K3DySi2O7 (P63/mcm): calculated and measured properties

### Volume
| source | value | notes |
|---|---|---|
| r²SCAN | 15.48 Å³/atom | calculated |
| measured | 15.52 Å³/atom | diffraction |